Measurements on CdSe (α (hexagonal), P63mc) find a formation enthalpy of -136 kJ/mol (298 K). With r2SCAN, we obtain for CdSe (space group R3m, #160) an E_form of -0.76 eV atom⁻¹.

In the lab, unstrained MgTa2O6 (P42/mnm) shows a static permittivity of 28 (ceramic, 298 K). With PBEsol, we obtain for MgTa2O6 (space group P42/mnm) (+1.5% biaxial strain in the (001) plane) a static relative permittivity of 33.8.

With HSE06, we obtain for ordered Sn0.4Ge0.6S0.4Te0.6 (space group Cm, #8) a computed minimum direct band gap of 0.610 eV.

Calculations on Janus SnSSe (+3% axial strain in the [11-20] direction) with DD-r2SCANH yield a computed minimum direct band gap of 2.129 eV.

Calculations on BaSb2O4 (space group R-3m, #166) with r2SCAN+D3(BJ) yield a hole conductivity effective mass (directional harmonic mean) of 1.604 m0.

Calculations on ordered RbCl0.25Br0.75 (space group Pm-3m, #221) with PET-MAD-S 1.6+D3(BJ) (machine-learned potential) yield a lowest optical-branch frequency at the BZ center (negative for an imaginary mode) of 33.36 cm-1.

With PBEsol, we obtain for Ag2CuSiTe4 (space group I-42m, #121) (+3% [001] uniaxial strain, lateral dimensions fixed) (remark: without LO-TO splitting) a maximum zone-center phonon frequency (no LO-TO splitting) of 308 cm-1.

With AM05, we obtain for Zr2Co2Ag (space group Immm, #71) (-1.5% biaxial strain parallel to (001)) a DOS near E_F (about ±0.2 eV) of 0.936 states/eV per atom and a maximum spin magnetic moment on a single atom of 0.000 μ_B.

With r2SCAN+rVV10, we obtain for ZrWSe4 (space group P2/m, #10) a compression modulus of 40 GPa.

Calculations on Cs3RbAuI2Cl (space group Pm) with r2SCAN+D4 yield a lowest optical-branch frequency at the BZ center (negative for an imaginary mode) of 20.52 cm-1, an orientationally averaged electronic relative permittivity ε_r,∞ of 2.818 and a polarization-averaged long-wavelength refractive index of 1.679.

With DD-r2SCANH, we obtain for KLaTi2O6 (space group P4/mmm, #123) a computed minimum direct band gap of 3.814 eV.

Calculations on H4PbNCl3 (space group R3, #146) (at 8 GPa) with HSE06 yield a computed energy gap of 2.62 eV.

Calculations on NaCaAt3 (space group P6_3/mmc, #194) with r2SCAN+D3(BJ)-ATM (remark: without LO-TO splitting) yield a maximum zone-center phonon frequency (no LO-TO splitting) of 234 cm-1.

Calculations on ordered Hg0.2Cd0.8Se (space group I-4, #82) with PBEsol yield a Voigt–Reuss–Hill shear modulus of 15.22 GPa, a VRH-averaged elastic modulus E of 41.58 GPa, an elastic stiffness coefficient c11 of 68.25 GPa, an elastic stiffness coefficient c12 of 41.22 GPa and an elastic stiffness coefficient c13 of 46.14 GPa.

Calculations on MgY2Ag (space group P4/mmm, #123) with PBEsol (remark: without LO-TO splitting) yield a maximum zone-center phonon frequency (no LO-TO splitting) of 230 cm-1.

With PET-MAD-S 1.6 (machine-learned potential), we obtain for Ca4Ag3AuP4 (space group Imm2, #44) an E_form of -0.89 eV atom⁻¹.

With HSE06, we obtain for Rb2AuBi (space group Cmcm) (remark: doubtful) a hole conductivity effective mass (directional harmonic mean) of 1.301 m0.

Calculations on LaHgAsO (space group P4/nmm) with HSE06 yield a volume per atom of 20.8 Å³ per atom.

Calculations on ordered Sr0.75Ca1.25As (space group C2, #5) with rev-vdW-DF2 yield a computed energy gap of 0.00 eV.

With HISS, we obtain for Sc2InAl2N5 (space group C2/m) (+2% biaxial strain in the (001) plane, other dimensions held) a computed minimum direct band gap of 3.838 eV.

With r2SCAN+D3(BJ), we obtain for InAlSSe (space group Pm) an E_form of -0.80 eV atom⁻¹.

With AM05, we obtain for Ca2OBrI (space group C2/m) a hole conductivity effective mass (directional harmonic mean) of 0.843 m0.

With HSE06, we obtain for Si3C (space group C2/m, #12) a lowest optical-branch frequency at the BZ center (negative for an imaginary mode) of 23.12 cm-1.

In the lab, AgNbO3 (Pbcm) shows a volume of 12.15 Å³/atom (292 K, diffraction). Calculations on AgNbO3 (space group P4mm, #99) with SevenNet-0 (machine-learned potential) yield a volume per atom of 13.2 Å³ per atom.

Calculations on IrNi2MgB (space group P4/mmm, #123) (in the IrNi2InB lattice) with r2SCAN yield a DOS near E_F (about ±0.2 eV) of 0.203 states/eV per atom and a maximum spin magnetic moment on a single atom of 0.000 μ_B.

Calculations on Rh2CuTi3 (space group Cmmm, #65) (in the Rh2CuAl3 lattice) with LDA yield a DOS near E_F (about ±0.2 eV) of 0.824 states/eV per atom.

Calculations on LuYO3 (space group P2_1/m, #11) with r2SCAN+D3(BJ) yield an E_form of -3.69 eV atom⁻¹.

With r2SCAN, we obtain for GeSi6C (space group P3m1) (+1% biaxial strain in the (0001) plane) a length of lattice vector a of 3.711 Å, a c lattice constant of 12.27 Å, a calculated density of 2.874 g/cm3, a ⟨d_NN⟩ of 2.227 Å, a shortest bond length from Si to its first coordination sphere of 2.210 Å and a d_max from Si to its first coordination shell of 2.363 Å.

Calculations on GaB2N2Sb (space group P3m1, #156) with r2SCAN+rVV10 yield a calculated density of 5.333 g/cm3, a ⟨d_NN⟩ of 1.924 Å, a length of lattice vector a of 2.738 Å, a c lattice constant of 23.12 Å and an average Sb-site bond length (first coordination sphere) of 2.918 Å.

Calculations on Ti2Ru (space group P4/mmm) with r2SCAN+SOC yield a volume per atom of 15.3 Å³ per atom.

With HSEsol, we obtain for Y2SeH4 (space group R-3m) an elastic stiffness coefficient c13 of 32.04 GPa, an elastic stiffness coefficient c33 of 192.1 GPa, an elastic stiffness coefficient c44 of 52.56 GPa, a ν_H of 0.206, a polycrystalline longitudinal elastic wave velocity v_l of 5.939 km/s and a speed of sound (shear waves, polycrystal) of 3.612 km/s.

With LAK, we obtain for ordered HgS0.6Te0.4 (space group I-4m2, #119) (remark: doubtful: it includes the strain energy of another functional's geometry) an E_form of -0.01 eV atom⁻¹.